Simulation summary

Calculations on lead(II) fluoride (PbF2) (space group #225) with PET-OMAD-S (machine-learned potential) yield an atomic volume of 17.1 Å^3/atom. Measurements on it find a volume of 17.46 Å³/atom (diffraction).